Within PBEsol, Al4Sb3P (P-43m) is found to have an E_f of -0.18 eV per atom.

SbCuS2 (#156) was studied in revPBE, where its E_f equals -0.15 eV per atom. As measured, SbCuS2 (Pnma) has a formation enthalpy of -126.9 kJ/mol (powder, 298 K, EMF with a Cu+ solid electrolyte).

Within EAM (force field), TiAg3 (P4/mmm) is found to have a mean atomic volume of 17.4 Å³/atom.

Within PET-OMAD-S (machine-learned potential), Cu3Sn (#221) is found to have an E_f of 0.01 eV per atom. Experimentally, Cu3Sn (ε) has a formation enthalpy of -31 kJ/mol (298 K).

Within PBEsol, Si3NbN4 (Pm-3m) is found to have a mean atomic volume of 9.8 Å³/atom.

Within PET-MAD-S 1.6+D3(BJ) (machine-learned potential), B1 SrS (ε_[111] = +2.4%, uniaxial) is found to have a strain energy Es of 3.321 meV/atom and a σ (uniaxial, tension positive) of 1.675 GPa.

ordered Sr0.25Ca0.75Te (#221) was studied in PBEsol, where its static k value equals 12.9.

RuCu2Al (#216) was studied in WC, where its average electron speed at the Fermi level equals 5.199 10⁵ m/s.

Within r2SCAN, half-Heusler HfPtGe (F-43m) (+2.4% uniaxial strain along [001], other dimensions held) is found to have a directionally averaged hole effective mass (harmonic mean) of 0.287 m0, a strain energy Es of 7.577 meV/atom and a σ (uniaxial, tension positive) of 5.180 GPa.

AuAg2Sn (#187) was studied in PET-OMat-S (machine-learned potential), where its mean atomic volume equals 20.0 Å³/atom.

GaAl2P2Sb (P3m1) (+3% uniaxial strain along [0001], other dimensions held) was studied in PBEsol, where its strain energy Es equals 8.768 meV/atom and its σ (uniaxial, tension positive) equals 4.073 GPa.

RbInTe2 (#140) was studied in PET-OMAD-S (machine-learned potential), where its mean atomic volume equals 35.2 Å³/atom.

SrTl (#221) was studied in LDA, where its near-Fermi-level density of states (DOS, window half-width ≈ 0.2 eV) equals 0.568 states/eV per atom and its average electron speed at the Fermi level equals 7.658 10⁵ m/s.

Hf2CSn (#194) (same cell size and shape as Nb2CSn) was studied in PBE, where its near-Fermi-level density of states (DOS, window half-width ≈ 0.2 eV) equals 0.318 states/eV per atom.

B4Sb3P (P-43m) was studied in PET-OMAD-S (machine-learned potential), where its longitudinal acoustic velocity (polycrystalline average) equals 6.091 km s⁻¹, its transverse sound velocity vt of the polycrystalline aggregate equals 3.561 km s⁻¹ and its Debye characteristic temperature from elastic data equals 466.6 K.

perovskite KZnF3 (Pm-3m) was studied in GW (G0W0@PBE), where its computed Eg (direct) equals 8.873 eV.